Formula & Symmetry & System & Theory & Result & experiment \\
\hline
ZnGeS3 & #148 & - & GW (G₀W₀@r2SCAN) & calculated Eg (direct) 2.296 eV & - \\
Ta2NbSbO10 & #8 & - & GGA-PBEsol & calculated Eg (direct) 2.234 eV & - \\
GaAl6P4As3 & #160 & - & HSE & calculated Eg (direct) 2.533 eV & - \\
GaB3NPAs2 & #8 & - & PBEsol0 & calculated Eg (direct) 1.764 eV; median ħω of optical transitions 6.726 eV & - \\
orthorhombic ZnSiN2 & Pna21 & +3% shear strain between [001] and [100] & HSEsol & calculated Eg (direct) 5.089 eV & - \\
AgBiS2 & #160 & - & optPBE-vdW & calculated Eg (direct) 1.616 eV & - \\
CsKNa2Cd4P4 & #107 & fixed CsKNa2Mg4P4 cell & M06-SX & calculated Eg (direct) 0.967 eV & - \\
Mg4HgPbSe4Te2 & Cm & -1.5% biaxial strain in the (010) plane & HSE & calculated Eg (direct) 2.112 eV; strain-induced change in total energy 1.734 meV atom⁻¹; average of the two in-plane principal stresses (tension taken as positive) -0.595 GPa & - \\
Nb2O5 & #2 & pressure: 12 GPa & DD-RSH-CAM & calculated Eg (direct) 4.312 eV & Nb2O5 (orthorhombic T-phase, Pbam) at ambient pressure: band gap 3.42 eV (powder, UV-vis spectroscopy) \\
In2ZrBr6 & #148 & - & HLE17 & calculated Eg (direct) 2.336 eV & - \\
Ba2ZnSO6 & R-3m & - & HSE & calculated Eg (direct) 3.589 eV & - \\
Y3ScO6 & #148 & ε_biax = +2.25% in the (10-10) plane, all other strains zero & DD-r2SCANH & calculated Eg (direct) 6.886 eV & - \\